{"formula": "monoclinic Gd3CsNa2S6", "sg": "C2/m", "xc": "SevenNet-0 (machine-learned potential)", "bulk modulus [GPa]": 40}
{"formula": "rhombohedral TaMoCN", "sg": "R3m", "xc": "r2SCAN+SOC", "formation energy [eV per atom]": -0.54}
{"formula": "C54 titanium digermanide", "xc": "HSE06", "lowest optical phonon at the zone centre (negative if imaginary) [cm⁻¹]": 96.04}
{"formula": "hexagonal Zr3In", "sg": "P63/mmc", "xc": "PET-OMAD-S (machine-learned potential)", "bulk modulus [GPa]": 99}
{"formula": "Mn2FeGe3", "sg": "Cmmm", "xc": "r2SCAN", "theoretical band gap [eV]": 0.00}
{"formula": "rhombohedral CsNdSe2", "sg": "R-3m", "case": "lattice fixed to that of CsNdS2", "xc": "PBEsol", "density of states within about 0.2 eV of the Fermi level [states/eV per atom]": 1.590, "mean Fermi velocity [10⁵ m/s]": 0.676, "spin polarisation near the Fermi level [%]": 100, "largest spin moment on one atom [μB]": 2.921}
{"formula": "tetragonal Ti2Rh", "sg": "I4/mmm", "case": "[001] axis strained uniaxially by -2%", "xc": "PBEsol", "volume [Å³ per atom]": 14.7}
{"formula": "dhcp Pd", "sg": "P63/mmc", "xc": "r2SCAN", "volume [Å³ per atom]": 14.9, "measured": "Pd (Fm-3m): volume 14.75 Å³/atom (diffraction)"}
{"formula": "monoclinic Ba5N2S2", "sg": "C2/m", "xc": "DD-RSH-CAM", "theoretical band gap [eV]": 1.82}
{"formula": "tetragonal RbMg4P2As", "sg": "P4/mmm", "case": "[100] axis strained by +3.6%, remaining dimensions unchanged", "xc": "HSE06", "remark": "without LO-TO splitting", "highest zone-center phonon frequency [cm⁻¹]": 356}
{"formula": "triclinic MgZn3CdTe5", "sg": "P1", "xc": "PBEsol", "static dielectric constant": 10.8}
{"formula": "cubic PtAlGe", "sg": "F-43m", "xc": "PET-OMAD-S (machine-learned potential)", "volume [Å³ per atom]": 17.2}
{"formula": "orthorhombic AlGaSbBi", "sg": "I212121", "xc": "MACE-MPA-0 (machine-learned potential)", "transverse speed of sound in a polycrystal [km/s]": 1.929, "elastic Debye temperature [K]": 203.7}
{"formula": "tetragonal Cr2Ir5Au", "sg": "I4/mmm", "xc": "MACE-MPA-0 (machine-learned potential)", "shear modulus (Hill average) [GPa]": 168.2, "Young's modulus (Hill average) [GPa]": 420.9, "highest zone-centre vibration of the computed cell [cm⁻¹]": 215.2, "energy of mixing from CrIr3 and CrAu3 in the Pm-3m structure [meV/atom]": 162.1, "Poisson's ratio (Hill average)": 0.251, "longitudinal speed of sound in a polycrystal [km/s]": 5.275}
{"formula": "hexagonal WPt5", "sg": "P-62m", "case": "external pressure of 3 GPa", "xc": "CHGNet 0.3.0 (machine-learned potential)", "remark": "without LO-TO splitting", "highest zone-center phonon frequency [cm⁻¹]": 146}
{"formula": "monoclinic Au2Ga2Se3Te", "sg": "C2", "xc": "HSE06", "volume [Å³ per atom]": 26.1}
{"formula": "rhombohedral CuAl4", "sg": "R-3m", "xc": "SevenNet-l3i5 (machine-learned potential)", "bulk modulus [GPa]": 91}
{"formula": "monoclinic YScIn2N4", "sg": "C2/m", "case": "+2.4% (001) biaxial strain, out-of-plane dimension fixed", "xc": "PBEsol", "energy relative to the unstrained cell [meV/atom]": 17.93, "mean in-plane stress, positive in tension [GPa]": 8.902}
{"formula": "trigonal ScIn3Ga2N6", "sg": "P3m1", "xc": "MACE-MPA-0+D3(BJ) (machine-learned potential)", "volume [Å³ per atom]": 14.0}
{"formula": "orthorhombic Ta3MoSi2", "sg": "Fmm2", "xc": "HSE06", "volume [Å³ per atom]": 15.6}
{"formula": "hexagonal ScZn2", "sg": "P6/mmm", "xc": "PBEsol", "volume [Å³ per atom]": 16.7}
{"formula": "Cs2RbKCl4", "sg": "P2/m", "xc": "PBEsol", "remark": "doubtful", "hole mass (harmonic mean over directions) [m_e]": 1.841}
{"formula": "trigonal GeSi2C3", "sg": "P3m1", "case": "lattice fixed to that of TiSi2C3", "xc": "r2SCAN", "mean distance to the nearest neighbour [Å]": 1.929, "mean distance from the Ge site to its 4 nearest neighbours [Å]": 1.969}
{"formula": "orthorhombic CsRbLi2Br2Cl2", "sg": "Amm2", "xc": "MS1", "formation energy [eV per atom]": -1.91}
{"formula": "rhombohedral Sc2Fe3Ir", "sg": "R-3m", "xc": "HSE06", "remark": "doubtful", "lowest optical phonon at the zone centre (negative if imaginary) [cm⁻¹]": 145.9}
{"formula": "tetragonal ordered Cd0.25Zn0.75O", "sg": "P-4m2", "case": "[001] axis strained uniaxially by -1%", "xc": "MACE-MPA-0 (machine-learned potential)", "energy relative to the unstrained cell [meV/atom]": 0.210, "uniaxial stress, positive in tension [GPa]": -0.488}
{"formula": "rhombohedral AgAuTlBiCl6", "sg": "R3", "xc": "PBEsol", "remark": "doubtful: the cell and its end members may not have kept one structure", "energy of mixing from Ag2TlBiCl6 and Au2TlBiCl6 in the R3 structure [meV/atom]": 6.892}
{"formula": "monoclinic MgZn3S2Te2", "sg": "C2", "case": "[100] axis strained uniaxially by +0.8%", "xc": "HSE06", "lattice constant a [Å]": 13.08, "lattice constant b [Å]": 5.824, "lattice constant c [Å]": 5.863, "density [g/cm³]": 4.476, "mean distance to the nearest neighbour [Å]": 2.457, "shortest distance from Te to its first shell of neighbours [Å]": 2.637}
{"formula": "monoclinic GaNbO4 (gallium orthoniobate)", "sg": "C2/m", "case": "-0.75% (001) biaxial strain", "xc": "r2SCAN", "lattice constant a [Å]": 12.40, "lattice constant b [Å]": 3.766, "lattice constant c [Å]": 6.657, "density [g/cm³]": 5.087, "mean distance to the nearest neighbour [Å]": 1.878, "shortest distance from O to its first shell of neighbours [Å]": 1.795, "measured": "GaNbO4 (C2/m): a = 12.66, b = 3.792, c = 6.615 Å (diffraction, on the paper's own axes)"}
{"formula": "tetragonal SrAg5Cd", "sg": "I-4m2", "xc": "PBEsol", "resistivity at 300 K [μΩ cm]": 10.5}
{"formula": "MgPtO3", "sg": "Cmcm", "xc": "PET-OMat-S+D3(BJ) (machine-learned potential)", "volume [Å³ per atom]": 10.2}
{"formula": "orthorhombic ordered Ga0.75Al0.25N", "sg": "Amm2", "xc": "SCAN", "theoretical band gap [eV]": 2.58, "measured": "Ga0.75Al0.25N (alloy, amorphous): optical gap 4.1 eV (film, from transmission cutoff near 300 nm, UV-visible transmission)"}